We ran r2SCAN+D3 on Pt₂B in P6₃/mmc, #194 and found that its ΔE_f is -0.19 eV per atom.

We ran LDA on tetragonal SnO and found that its lattice parameter a is 3.767 Å and its unit-cell parameter c is 4.656 Å. Experimentally, it has a = 3.804, c = 4.826 Å (tetragonal PbO (B10) type).

When AgPd(IO₃)₃ in P1̄, #2 is calculated with PBE (remark: it relaxed far from the starting structure), the V/N is 17.6 A^3/atom. Experimentally, it has a volume of 15.61 Å³/atom (173 K, diffraction).

We ran PBEsol on HfAu₃ in Pmmn, #59 and found that its ΔE_f is -0.53 eV per atom.

When C-type Sc₂O₃ is calculated with r2SCANh, the theoretical minimum vertical gap between the valence and conduction bands is 5.40 eV. Experiment gives Sc2O3 (Ia-3) a band gap of 6.3 eV.

When rock-salt KBr in Fm-3m is calculated with rVV10, the elastic stiffness constant C33 is 44.5 GPa, the elastic stiffness constant C44 is 4.7 GPa and the elastic stiffness constant C66 is 4.7 GPa. As measured, KBr (Fm-3m) has a C44 of 5.1 GPa (rock-salt, single crystal, 293 K).

When GdFeO3-type YTiO₃ is calculated with BLYP, the V/N is 12.0 A^3/atom. In the lab, YTiO3 (Pnma) shows a volume of 11.47 Å³/atom (127 K, diffraction).

When KCu3S2 in C2/m is calculated with optB86b-vdW, the ΔE_f is -0.52 eV per atom.

When rock-salt CoO in Fm-3m is calculated with vdW-DF2, the V/N is 10.3 A^3/atom. Experimentally, it has a volume of 9.65 Å³/atom (diffraction).

We ran r2SCAN+D3, Reuss's bound, as under hydrostatic pressure on BaZnF₄ in Cmc2₁, #36 and found that its bulk modulus B_0 is 58 GPa.

When FePS₃ in C2/m, #12 is calculated with r2SCAN+rVV10, the spin magnetic moment of Fe is 3.43 μ_B. In the lab, it shows an ordered moment of 4.52 μB (monoclinic layered, single crystal, for Fe, 2 K, single-crystal neutron diffraction).

When hcp Mg is calculated with PBE, the elastic stiffness constant C33 is 64.6 GPa, the elastic stiffness constant C44 is 17.8 GPa and the elastic stiffness constant C66 is 16.7 GPa. In experiments on Mg (P63/mmc), the C33 is 61.7 GPa (experimental value quoted from the AIP Handbook), the C44 is 16.7 GPa (hcp, single crystal, 298 K) and the C66 is 16.8 GPa (hcp, single crystal).

When hexagonal YAlO₃ (on the r2SCAN structure) is calculated with r2SCANh, the theoretical minimum vertical gap between the valence and conduction bands is 5.56 eV.

When monoclinic CuF₂ is calculated with r²SCAN, the V/N is 11.5 A^3/atom. Experiment gives CuF2 (P21/c) a volume of 11.45 Å³/atom (diffraction).

When NiNb2O6 in Pbcn is calculated with revPBE, the ΔE_f is -2.08 eV per atom.

We ran r2SCAN0 on chalcopyrite CuAlSe₂ in I4̄2d, #122 and found that its ΔE_f is -0.91 eV per atom.